Task: estimate the optB88-vdW result for NaSc(SeO3)2 in Pnma, no. 62.
Answer: V/N 14 Å^3/atom
Experiment gives it a volume of 14.24 Å³/atom (298 K, diffraction).